crystal; space group; functional; result; observed
KTaN2; Fd-3m; r2SCAN0; "calculated smallest direct gap 3.306 eV; median optical excitation energy 6.997 eV"; KTaN2 (Pbca): band gap 2.5 eV (powder, diffuse reflectance)
CaIn2PbCl6; R3, No. 146; AM05; calculated smallest direct gap 3.399 eV; -